Computed values

crystal, space group, case, expt., theory, remark, result
Rh2P, Pnma, -, -, vdW-DF-C09, doubtful: it includes the strain energy of another functional's geometry, formation energy from the elements -0.6 eV atom⁻¹
ordered Hf0.5Zr0.25Ti0.25O2, No. 35, -, -, PBE, -, atomic volume 12 Å^3/atom
ordered HgSe0.2Te0.8, No. 44, -, -, PBE, doubtful: it includes the strain energy of another functional's geometry, formation energy from the elements -0.2 eV atom⁻¹
hcp Pt, P63/mmc, -, -, rev-vdW-DF2, -, density of electronic states g(E) within roughly 0.2 eV on either side of the Fermi level 1.914 states/eV per atom; mean Fermi velocity ⟨vF⟩ 3.704 10⁵ m/s
hcp In, -, hcp (A3) input geometry, "In (A6, I4/mmm): shear modulus = 3.68 GPa; In (I4/mmm): Young's modulus = 11 GPa (293 K), Poisson's ratio = 0.45 (polycrystal, ultrasonic pulse-echo), longitudinal speed of sound = 2.56 km/s (polycrystal, 293 K)", LDA, -, density of electronic states g(E) within roughly 0.2 eV on either side of the Fermi level 0.455 states/eV per atom; polycrystalline shear modulus in the Voigt-Reuss-Hill approximation 2.89 GPa; polycrystalline Young's modulus (Hill) 8.51 GPa; energy relative to the body-centred cubic (bcc) structure -6.21 meV atom⁻¹; polycrystalline Poisson's ratio ν (Hill average) 0.471; aggregate compressional wave velocity VP 2.620 km s⁻¹
Cu3Br2I, No. 139, -, -, GFN1-xTB (tight binding), -, polycrystalline shear modulus in the Voigt-Reuss-Hill approximation 25.30 GPa; polycrystalline Young's modulus (Hill) 67.68 GPa; C11 99.94 GPa; C12 55.61 GPa; C13 48.71 GPa
Ba2ZrSnO6, No. 123, under an applied pressure of 3 GPa, "BaZr0.5Sn0.5O3 (alloy, Pm-3m) at ambient pressure: band gap = 4.2 eV (UV-vis diffuse reflectance at room temperature)", HSE06@PBE, -, theoretical smallest direct gap 5.139 eV
In3GaP2As2, P-4m2, -, -, r2SCAN, -, theoretical smallest direct gap 0.635 eV
IrPt2, Immm, "+3% biaxial strain in the (001) plane, other dimensions held", -, PBE, -, mean distance to the closest neighbouring atom 2.762 Å; shortest Ir–X distance (X in the first shell) 2.791 Å; maximum distance from Ir to its first-shell neighbors 2.883 Å
AlSb, No. 8, input geometry with Cm symmetry, -, PBEsol, -, smallest separation between any aluminum atom and another atom 2.796 Å
VNbO4, No. 4, -, -, HSE06+D3(BJ), -, largest on-site spin moment 1.532 Bohr magnetons
AgVTe2, No. 166, -, -, PBEsol, not the ground state, calculated density 7.497 g cm⁻³; mean distance to the closest neighbouring atom 2.803 Å; cell length a 3.848 Å; unit-cell edge length c 21.46 Å; average V-site bond length (6 nearest neighbors) 2.752 Å